[GGA-PBE] rock-salt SnTe (space group Fm-3m), +3% biaxial strain in the (001) plane: V/N = 34.7 Å^3/atom [experiment: unstrained SnTe (Fm-3m): volume 31.11 Å³/atom (diffraction)]
[GGA-PBE] rhombohedral Nb2Ti3C2N3 (space group R3m), biaxial ε_∥ = +0.75%, (0001) plane: V/N = 10.4 Å^3/atom
[GGA-PBE] tetragonal ZnCdS2 (space group P-4m2), biaxial ε_∥ = -3%, (001) plane: V/N = 22.4 Å^3/atom
[GFN1-xTB (tight binding)] tetragonal Al2InPAs2 (space group I-4m2), at 0.5 GPa: V/N = 23.1 Å^3/atom
[PBE+D3(BJ)] orthorhombic Mo3WS8 (space group Pmm2): V/N = 17.3 Å^3/atom
[SevenNet-l3i5 (machine-learned potential)] TiGe2TaO6 (space group Fm-3m): V/N = 12.4 Å^3/atom
[GGA-PBE] triclinic Ga3In5O12 (space group P1), biaxial ε_∥ = -1%, (001) plane: V/N = 11.5 Å^3/atom
[PET-OMat-S (machine-learned potential)] tetragonal Cr2MnO4 (space group I41md), biaxial ε_∥ = +1.5%, (100) plane: V/N = 11.6 Å^3/atom [experiment: unstrained Cr2MnO4 (Fd-3m): volume 10.72 Å³/atom (diffraction)]
[rev-vdW-DF2] WMoP2I2 (space group P-6m2): V/N = 20.3 Å^3/atom
[GGA-PBE] orthorhombic PbK2O3 (space group Cmc21): V/N = 19.3 Å^3/atom [experiment: PbK2O3 (P63/mcm): volume 15.87 Å³/atom (diffraction)]
[MACE-MPA-0 (machine-learned potential)] MoNbN2 (space group I41/amd): V/N = 10.8 Å^3/atom
[r²SCAN] orthorhombic Cu3AsS4 (space group Pmn21), biaxial ε_∥ = +1.6%, (001) plane: V/N = 18.5 Å^3/atom [experiment: unstrained Cu3AsS4 (Pmn21): volume 18.46 Å³/atom (diffraction)]